compound & symmetry & case & method & remark & result & measured \\
\hline
Al3N2P & P3m1 & - & r2SCAN & - & density of electronic states g(E) within roughly 0.2 eV on either side of the Fermi level 0.083 states/eV per atom; isotropic shear modulus μ (Hill approximation) 74.06 GPa; VRH-averaged elastic modulus E 188.5 GPa; C11 235.2 GPa; C12 68.40 GPa; C13 78.38 GPa & - \\
NbTi2CN2 & I4/mmm & - & PBE & - & density of electronic states g(E) within roughly 0.2 eV on either side of the Fermi level 0.360 states/eV per atom & - \\
VNb2N3 (vanadium niobium nitride) & P-6m2 & with the lattice vectors of TaNb2N3 & PBE & doubtful & density of electronic states g(E) within roughly 0.2 eV on either side of the Fermi level 0.134 states/eV per atom & - \\
delta-SnAu & P63/mmc & under 6 GPa & PBE+D3(BJ) & - & density of electronic states g(E) within roughly 0.2 eV on either side of the Fermi level 0.318 states/eV per atom; Fermi velocity averaged over the Fermi surface 11.54 10⁵ m/s & - \\
Pt2Si (platinum silicide) & I4/mmm & - & RPBE & - & density of electronic states g(E) within roughly 0.2 eV on either side of the Fermi level 0.258 states/eV per atom; Fermi velocity averaged over the Fermi surface 10.40 10⁵ m/s & - \\
Ti2CN & P4/mmm & - & LDA & - & density of electronic states g(E) within roughly 0.2 eV on either side of the Fermi level 0.301 states/eV per atom; Fermi velocity averaged over the Fermi surface 6.176 10⁵ m/s; isotropic shear modulus μ (Hill approximation) 222.9 GPa; VRH-averaged elastic modulus E 536.9 GPa; C11 588.3 GPa; C12 188.9 GPa & Ti2CN (alloy, Fm-3m): Young's modulus 430 GPa (sound velocity) \\
beta-brass (ZnCu) & - & under 8 GPa & RPBE & - & density of electronic states g(E) within roughly 0.2 eV on either side of the Fermi level 0.249 states/eV per atom; Fermi velocity averaged over the Fermi surface 13.49 10⁵ m/s; Drude ħω_p (rms average over x, y and z) 9.682 eV; ⟨ρλ⟩ (orientational average) 7.137 10⁻¹⁶ Ω m² & - \\
B2 CoGa & Pm-3m & - & LAK & - & density of electronic states g(E) within roughly 0.2 eV on either side of the Fermi level 0.494 states/eV per atom; Fermi velocity averaged over the Fermi surface 2.585 10⁵ m/s & - \\
Ni3Si (nickel silicide) & Pm-3m & under 3 GPa & AM05 & doubtful & density of electronic states g(E) within roughly 0.2 eV on either side of the Fermi level 0.444 states/eV per atom & - \\
fcc Pd & - & under 2 GPa & WC & - & density of electronic states g(E) within roughly 0.2 eV on either side of the Fermi level 2.112 states/eV per atom; Fermi velocity averaged over the Fermi surface 3.000 10⁵ m/s; Drude ħω_p (rms average over x, y and z) 7.529 eV; ⟨ρλ⟩ (orientational average) 4.059 10⁻¹⁶ Ω m² & Pd (Fm-3m) at ambient pressure: plasma energy 6.5 eV (crystalline, Drude fit) \\
C15 Zn2Hf & - & under biaxial strain of +0.8% in the (001) plane & LDA & - & density of electronic states g(E) within roughly 0.2 eV on either side of the Fermi level 1.105 states/eV per atom; E_strain 1.808 meV atom⁻¹; average in-plane stress (tensile positive) 2.297 GPa & - \\
intermetallic RhNiAl2 & P4/mmm & - & PBE & - & density of electronic states g(E) within roughly 0.2 eV on either side of the Fermi level 0.447 states/eV per atom; Fermi velocity averaged over the Fermi surface 4.406 10⁵ m/s & - \\
ordered InP0.5As0.5 & R-3m & - & PBEsol & - & density of electronic states g(E) within roughly 0.2 eV on either side of the Fermi level 0.530 states/eV per atom; Fermi velocity averaged over the Fermi surface 7.139 10⁵ m/s; isotropic shear modulus μ (Hill approximation) 32.28 GPa; VRH-averaged elastic modulus E 85.06 GPa; C11 119.4 GPa; C12 51.48 GPa & - \\
hexagonal close-packed Zn & - & - & PW91 & - & density of electronic states g(E) within roughly 0.2 eV on either side of the Fermi level 0.193 states/eV per atom; Fermi velocity averaged over the Fermi surface 14.63 10⁵ m/s; Drude ħω_p (rms average over x, y and z) 9.231 eV; ab-plane unscreened plasma frequency 8.665 eV; ħω_p,c 10.27 eV; ⟨ρλ⟩ (orientational average) 9.246 10⁻¹⁶ Ω m² & plasma energy 10 eV \\
rock-salt TaC & Fm-3m & at 16 GPa & PBEsol & - & density of electronic states g(E) within roughly 0.2 eV on either side of the Fermi level 0.298 states/eV per atom; Fermi velocity averaged over the Fermi surface 9.944 10⁵ m/s; Drude ħω_p (rms average over x, y and z) 8.533 eV; ⟨ρλ⟩ (orientational average) 6.768 10⁻¹⁶ Ω m² & TaC (Fm-3m) at ambient pressure: plasma energy 7.9 eV (fit to optical phase data) \\
NbP (niobium phosphide) & P-6m2 & - & PBEsol+SOC & - & density of electronic states g(E) within roughly 0.2 eV on either side of the Fermi level 0.292 states/eV per atom; Fermi velocity averaged over the Fermi surface 3.005 10⁵ m/s & - \\
intermetallic LaCu2 & P6/mmm & - & r2SCAN & - & density of electronic states g(E) within roughly 0.2 eV on either side of the Fermi level 0.585 states/eV per atom; Fermi velocity averaged over the Fermi surface 5.695 10⁵ m/s; Drude ħω_p (rms average over x, y and z) 5.228 eV; ab-plane unscreened plasma frequency 5.600 eV; ħω_p,c 4.390 eV; ⟨ρλ⟩ (orientational average) 11.44 10⁻¹⁶ Ω m² & - \\
intermetallic ZrAgCuAl & P4mm & - & PBEsol & - & density of electronic states g(E) within roughly 0.2 eV on either side of the Fermi level 0.628 states/eV per atom; Fermi velocity averaged over the Fermi surface 4.414 10⁵ m/s; isotropic shear modulus μ (Hill approximation) 42.31 GPa; VRH-averaged elastic modulus E 114.0 GPa; C11 144.8 GPa; C12 109.7 GPa & - \\
α-Mg & - & - & PBE+SOC & - & density of electronic states g(E) within roughly 0.2 eV on either side of the Fermi level 0.414 states/eV per atom; Fermi velocity averaged over the Fermi surface 9.953 10⁵ m/s & - \\
ordered Hf0.5Zr0.5N & P4/nmm & - & WC & - & density of electronic states g(E) within roughly 0.2 eV on either side of the Fermi level 0.307 states/eV per atom & - \\
intermetallic YGa2 & P6/mmm & - & r2SCAN & - & density of electronic states g(E) within roughly 0.2 eV on either side of the Fermi level 0.361 states/eV per atom; Fermi velocity averaged over the Fermi surface 6.849 10⁵ m/s; Drude ħω_p (rms average over x, y and z) 4.881 eV; ab-plane unscreened plasma frequency 5.158 eV; ħω_p,c 4.275 eV; ⟨ρλ⟩ (orientational average) 15.30 10⁻¹⁶ Ω m² & - \\
fcc Ti & - & - & LDA & - & density of electronic states g(E) within roughly 0.2 eV on either side of the Fermi level 1.672 states/eV per atom; Fermi velocity averaged over the Fermi surface 3.583 10⁵ m/s; Drude ħω_p (rms average over x, y and z) 6.100 eV; ⟨ρλ⟩ (orientational average) 5.154 10⁻¹⁶ Ω m² & Ti (P63/mmc): plasma energy 2.52 eV (Drude fit by eye to infrared optical constants) \\
bcc Sn & Im-3m & - & r2SCAN & - & density of electronic states g(E) within roughly 0.2 eV on either side of the Fermi level 0.554 states/eV per atom; Fermi velocity averaged over the Fermi surface 15.46 10⁵ m/s; Drude ħω_p (rms average over x, y and z) 11.71 eV; ⟨ρλ⟩ (orientational average) 5.789 10⁻¹⁶ Ω m²; ΔE with respect to the β-tin structure 124.3 meV atom⁻¹ & - \\
rock-salt ZrC & Fm-3m & +1.5% biaxial strain in the (001) plane & r2SCAN & - & density of electronic states g(E) within roughly 0.2 eV on either side of the Fermi level 0.133 states/eV per atom; Drude ħω_p (rms average over x, y and z) 3.193 eV; ab-plane unscreened plasma frequency 3.198 eV; ⟨ρλ⟩ (orientational average) 33.11 10⁻¹⁶ Ω m²; ρ_0λ within the basal plane 32.87 10⁻¹⁶ Ω m²; c-axis resistivity scaling figure of merit (ρ_0λ) 33.59 10⁻¹⁶ Ω m² & - \\
intermetallic W5Ti3 & R32 & with the lattice vectors of W5Mo3 & PBE & - & density of electronic states g(E) within roughly 0.2 eV on either side of the Fermi level 1.123 states/eV per atom & - \\
C15 V2Ta & - & - & LDA & - & density of electronic states g(E) within roughly 0.2 eV on either side of the Fermi level 1.284 states/eV per atom & - \\
Be & P63/mmc & under 4.5 GPa & PBE & - & density of electronic states g(E) within roughly 0.2 eV on either side of the Fermi level 0.058 states/eV per atom & - \\
NiAs-type CuSn & - & -2% axial strain in the [0001] direction & LDA & - & density of electronic states g(E) within roughly 0.2 eV on either side of the Fermi level 0.312 states/eV per atom; Fermi velocity averaged over the Fermi surface 11.88 10⁵ m/s; E_strain 3.729 meV atom⁻¹ & - \\
TaP & P63/mmc & - & PBE & - & density of electronic states g(E) within roughly 0.2 eV on either side of the Fermi level 0.596 states/eV per atom & - \\
TiTa2NbN4 & I-4m2 & on the lattice of TiTa2NbC4 & PBE & - & density of electronic states g(E) within roughly 0.2 eV on either side of the Fermi level 0.483 states/eV per atom & - \\
L11 CuNi & - & - & PBEsol & doubtful & density of electronic states g(E) within roughly 0.2 eV on either side of the Fermi level 0.858 states/eV per atom; ħω_p,c 4.554 eV & - \\
intermetallic TaTiMo2 & P2/m & - & PBEsol & - & density of electronic states g(E) within roughly 0.2 eV on either side of the Fermi level 1.134 states/eV per atom; Fermi velocity averaged over the Fermi surface 3.993 10⁵ m/s; isotropic shear modulus μ (Hill approximation) 62.73 GPa; VRH-averaged elastic modulus E 171.4 GPa; Drude ħω_p (rms average over x, y and z) 6.867 eV; ⟨ρλ⟩ (orientational average) 5.485 10⁻¹⁶ Ω m² & - \\